Simulation summary

Mg2Ga2Te2Se3 [P-3m1]
functional: optPBE-vdW
volume: 27.0 Å³ per atom

VFe2C [Pna21], -1.5% uniaxial strain along [100]
functional: r2SCAN meta-GGA
remark: doubtful
volume: 10.0 Å³ per atom

Ag2CdSiS3Te [Cm]
functional: HSE06 hybrid DFT
volume: 24.5 Å³ per atom

RhSeBr [P3m1]
functional: rev-vdW-DF2
volume: 22.1 Å³ per atom

BaZr4O9 [Pmmn]
functional: rigid-ion Morse (force field)
volume: 15.6 Å³ per atom

RbNaPb2Bi2 [P3m1]
functional: r2SCAN meta-GGA
volume: 38.3 Å³ per atom

SnSe [I4/m], -0.8% biaxial strain in the (001) plane
functional: DFT (PBEsol)
volume: 31.3 Å³ per atom
expt.: unstrained SnSe (Fm-3m): volume = 27.27 Å³/atom (diffraction)

La3Ni2S6 [I4/mmm], (001) in-plane biaxial strain of +1.2%
functional: DFT (PBEsol)
volume: 21.3 Å³ per atom

LuGaO3 [Pm-3m]
functional: r2SCAN meta-GGA
volume: 10.8 Å³ per atom

CaRhF6 [R-3]
functional: r2SCAN meta-GGA
volume: 14.3 Å³ per atom

NbMo3Se6Te2 [P3m1]
functional: rev-vdW-DF2
volume: 21.9 Å³ per atom

ordered HfS1.5Se0.5 [C2/m]
functional: PET-MAD-S 1.6+D3(BJ) (machine-learned potential)
volume: 23.6 Å³ per atom

LaOs2Ga2C [P4/mmm]
functional: r2SCAN+SOC
volume: 16.2 Å³ per atom

CrRu2ZnHg [Pmmn]
functional: DFT (PBEsol)
volume: 14.6 Å³ per atom

Pb6CdSTe6 [R3m], (0001) in-plane biaxial strain of -1%
functional: GFN1-xTB (tight binding)
volume: 28.8 Å³ per atom

C16H20Te2 [P-1]
functional: r2SCAN+D3(BJ)
volume: 10.1 Å³ per atom

Ti5NbC2As2 [Amm2]
functional: r2SCAN meta-GGA
volume: 13.9 Å³ per atom

CaCuAuSn2 [P2/c]
functional: DFT (PBEsol)
volume: 22.4 Å³ per atom

MgHgSi2P4 [I-4]
functional: PET-OMat-S (machine-learned potential)
volume: 21.4 Å³ per atom

Sr2AgCuS2F2 [P-4m2]
functional: optB88-vdW
volume: 18.0 Å³ per atom

ZrCu4Cd [F-43m]
functional: DFT-LDA
volume: 13.5 Å³ per atom

Cr2Ir [Cmcm], +1.5% biaxial strain in the (001) plane
functional: DFT (PBEsol)
volume: 12.5 Å³ per atom

HfCoPdIn [P4/nmm]
functional: DFT (PBEsol)
volume: 15.9 Å³ per atom

MgSn4Se5 [R-3m]
functional: r2SCAN meta-GGA
volume: 26.1 Å³ per atom